Computed values

At the MACE-MPA-0 (machine-learned potential) level, CsYHgS3 [Cmcm] shows a formation enthalpy of -1.29 eV/atom. According to PET-OMat-S (machine-learned potential), Fe3Co2Ni [P4/mmm] has a formation enthalpy of -0.01 eV/atom. As measured, SrSi2 (I41/amd) has a formation enthalpy of -120.9 kJ/mol (298 K, Knudsen effusion mass spectrometry and weight loss). According to DFT (PBEsol), SrSi2 [P4_332] has a formation enthalpy of -0.42 eV/atom. At the PBE+D3(BJ) level, an isolated sheet of ordered Hf0.5Zr0.5Se2 [C2/m] (1L) shows a formation enthalpy of -1.23 eV/atom. At the rev-vdW-DF2 level, ordered WSe0.5Te1.5 [Pmm2] shows a formation enthalpy of -0.16 eV/atom. At the DFT-LDA level, ordered Zr0.5Ti0.5Ge0.5Si1.5 [C2] (remark: doubtful: it includes the strain energy of another functional's geometry) shows a formation enthalpy of -0.59 eV/atom. According to MACE-MPA-0 (machine-learned potential), AuScO2 [P6_3/mmc] has a formation enthalpy of -2.32 eV/atom. According to DFT-LDA, YSc2In3AlGaN8 [Cm] has a formation enthalpy of -1.00 eV/atom. In the lab, AlAs (F-43m) shows a formation enthalpy of -27.8 kcal/mol, or -0.603 eV/atom (298 K). At the DFT (PBEsol) level, WZ AlAs shows a formation enthalpy of -0.43 eV/atom. According to DFT (PBE), PdCo5NiAgIn4 [Pmm2] has a formation enthalpy of 0.18 eV/atom. At the DFT (PBE) level, ScTaO4 [Cmc2_1] shows a formation enthalpy of -3.08 eV/atom. At the PET-OMat-S (machine-learned potential) level, ordered YSc1.5In0.5N3 [C2/m] shows a formation enthalpy of -1.50 eV/atom. At the DFT-LDA level, Ti3CN2 [Immm] (remark: doubtful: it includes the strain energy of another functional's geometry) shows a formation enthalpy of -1.80 eV/atom. At the DFT (PBE) level, PtMo3Se8 [Pmm2] (remark: doubtful: it includes the strain energy of another functional's geometry) shows a formation enthalpy of -0.43 eV/atom. According to PET-MAD-S 1.6 (machine-learned potential), ordered PbTe0.5S0.5 [R-3m] has a formation enthalpy of -0.59 eV/atom. At the DFT (PBE) level, Ruddlesden-Popper Ba2PbO4 shows a formation enthalpy of -1.97 eV/atom. At the AM05 level, CoCu [C2/m] (remark: doubtful: it includes the strain energy of another functional's geometry) shows a formation enthalpy of 0.15 eV/atom. At the DFT (PBE) level, SnGeSb2Te5 [Cm] shows a formation enthalpy of -0.11 eV/atom. At the r2SCAN meta-GGA level, Ag2In5 [C2/m] (remark: doubtful: it includes the strain energy of another functional's geometry) shows a formation enthalpy of 0.05 eV/atom. In experiments on NiSi2 (Fm-3m), the formation enthalpy is -20.85 kcal/mol (298 K). At the DFT (PBEsol) level, NiSi2 [Fm-3m] shows a formation enthalpy of -0.45 eV/atom. At the DFT-LDA level, ordered CdS0.5Te0.25Se0.25 [I-42m] shows a formation enthalpy of -0.53 eV/atom. At the DFT (PBE) level, Hf2ZrC3 [P-3m1] shows a formation enthalpy of -0.97 eV/atom. At the PBE+D3(BJ) level, Bi4SeS3Cl4 [Pm] shows a formation enthalpy of -0.78 eV/atom. At the SevenNet-0+D3(BJ) (machine-learned potential) level, CdI2-type HfS2 shows a formation enthalpy of -1.69 eV/atom.